Calculated properties

* Ag3 Ga9 Sr1 (P-1), neutral V_Ga center (site 4 of 5), 26-atom cell, from the pure elements: OFR2 (remark: doubtful: it includes the strain energy of another functional's geometry) formation enthalpy -0.18 eV
* Al2 N2 Nb1 Ti3 (P3m1), Mn_Ti center (site 1 of 3), 1 in 12: PBEsol electronic density of states near the Fermi level (within about 0.4 eV) 0.461 states/eV per atom, spin polarisation near the Fermi level 4.06 %, highest spin moment of any atom 2.164 μB
* Mo4 Os4 Ta3 V5 (P-43m): r²SCAN E_f -0.36 eV atom⁻¹
* Nb1 Sn4 Ta1 (I4/mcm), Pb_Sn center, 1 in 16: PBEsol+SOC (remark: doubtful: it includes the strain energy of another functional's geometry) substitution energy 0.60 eV
* Al1 Au1 Ti1 (I4mm): PET-MAD-S 1.6 (machine-learned potential) (remark: without LO-TO splitting) maximum zone-center phonon frequency (no LO-TO splitting) 285 cm⁻¹
* Fe1 Mo1 Ti2 (P4/mmm): PET-OMat-S (machine-learned potential) average volume per atom 14.4 Å^3/atom
* C40 chromium disilicide (P6_222), Sn_Cr center, 1 in 9: r²SCAN substitution energy 7.63 eV
* Ge3SSeTe (P1), neutral Ge vacancy (next to 2 S, 3 Se and 1 Te), 36-atom cell: r²SCAN mean outward NN displacement Δr around the defect 0.049 Å, maximum host-atom displacement 0.544 Å
* Nb1 Ta2, film with its surfaces parallel to the (10-10) planes, about 12 Å thick ({211} on the underlying cubic axes), with Cr for the outermost Ta: r²SCAN electronic density of states near the Fermi level (within about 0.2 eV) 1.073 states/eV per atom, spin polarisation near the Fermi level 19.73 %, highest spin moment of any atom 3.393 μB
* Al1 Cu2 Ga1 O4 (Pmma): PBEsol theoretical largest eigenvalue gap in the neighborhood of the Fermi level 1.419 eV, theoretical occupied-unoccupied gap 1.419 eV [lab value: CuAl0.5Ga0.5O2 (alloy, R-3m): band gap 2.84 eV (optical absorption)]
* As2 Pd5 Sn1 (Immm): HSE06 electronic density of states near the Fermi level (within about 0.4 eV) 0.365 states/eV per atom
* V3Mn2Co (P4/mmm), (110) surface, 4.0 Å film: r²SCAN (remark: doubtful: it includes the strain energy of another functional's geometry) surface energy γ 2.74 J/m^2
* 2H-ScCuO2 (P6_3/mmc), Ca_Sc center, 1 in 8: r²SCAN total spin moment per cell 1 μB, highest spin moment of any atom 0.126 μB
* Al3 Co1 Rh2 (P4/mmm), (110) facet, 8.3 Å film: HSE06 electronic density of states near the Fermi level (within about 0.2 eV) 0.251 states/eV per atom, spin polarisation near the Fermi level -2.82 %, highest spin moment of any atom 1.535 μB
* Hf2 Ir1 (I4/mmm), (001) facet, 20.8 Å film: LDA electronic density of states near the Fermi level (within about 0.2 eV) 0.800 states/eV per atom
* Ru5Rh (Cm), (010) surface, 8.1 Å film: HSE06 vacuum work function 4.35 eV